DFT results

Task: estimate the r²SCAN result for In2PtAg (P4/mmm) (remark: without LO-TO splitting).
Answer: top optical phonon 164 cm⁻¹

Q: What does CAM-B3LYP give for Na4H2O2BrCl (Pm) (-3% axial strain in the [010] direction) (remark: without LO-TO splitting)?
A: The top optical phonon is 3821 cm⁻¹.

Task: estimate the r²SCAN result for AgCuHgSiSe4 (I-4) (remark: without LO-TO splitting).
Answer: top optical phonon 397 cm⁻¹

Task: estimate the PBEsol result for ordered Mg0.25Hg0.75S0.75Se0.25 (R3m) (remark: without LO-TO splitting).
Answer: top optical phonon 339 cm⁻¹

Task: estimate the PBEsol result for chalcopyrite ZnGeP2 (I-42d) (+0.5% biaxial strain in the (110) plane) (remark: without LO-TO splitting).
Answer: top optical phonon 383 cm⁻¹
Experiment gives unstrained ZnGeP2 (I-42d) a highest zone-centre phonon of 399 cm⁻¹ (optical phonon spectroscopy).

Q: What does PBEsol give for ordered Si0.5Ge0.125Sn0.375 (P-43m) (remark: without LO-TO splitting)?
A: The top optical phonon is 356 cm⁻¹.

Q: What does HSE06 give for Hf4InGaC2 (P-6m2) (remark: without LO-TO splitting)?
A: The top optical phonon is 614 cm⁻¹.

Task: estimate the r²SCAN result for In2O3 (P63/mmc) (at 2 GPa) (remark: without LO-TO splitting).
Answer: top optical phonon 626 cm⁻¹
In experiments on In2O3 (cubic bixbyite, Ia-3) at ambient pressure, the highest zone-centre phonon is 628 cm⁻¹ (powder, 300 K, Raman scattering).

Q: What does PBEsol give for CsLiTeCl6 (P312) (at 6 GPa) (remark: without LO-TO splitting)?
A: The top optical phonon is 379 cm⁻¹.

Task: estimate the r²SCAN result for PbHgSeTe (P3m1) (remark: without LO-TO splitting).
Answer: top optical phonon 159 cm⁻¹

Q: What does r²SCAN give for Cd4Zn2Se5Te (P3m1) (at 0.5 GPa) (remark: without LO-TO splitting)?
A: The top optical phonon is 225 cm⁻¹.

Task: estimate the r²SCAN result for Mg2Cd2HgSeTe4 (Cm) (-2% biaxial strain in the (010) plane) (remark: without LO-TO splitting).
Answer: top optical phonon 290 cm⁻¹

Q: What does PBEsol give for Cu3Al (Imm2) (in the unit cell of Ag3Al) (remark: without LO-TO splitting)?
A: The top optical phonon is 140 cm⁻¹.

Q: What does HSE06 give for CsCu4P3 (R-3m) (remark: without LO-TO splitting)?
A: The top optical phonon is 319 cm⁻¹.

Q: What does PBEsol give for Cu2GeSSe2 (Cmc21) (under biaxial strain of +1.2% in the (010) plane) (remark: without LO-TO splitting)?
A: The top optical phonon is 316 cm⁻¹.

Q: What does HSE06+D3 give for rhombohedral ZnIn2S4 (R3m) (+1.5% biaxial strain in the (0001) plane, other dimensions held) (remark: without LO-TO splitting)?
A: The top optical phonon is 374 cm⁻¹.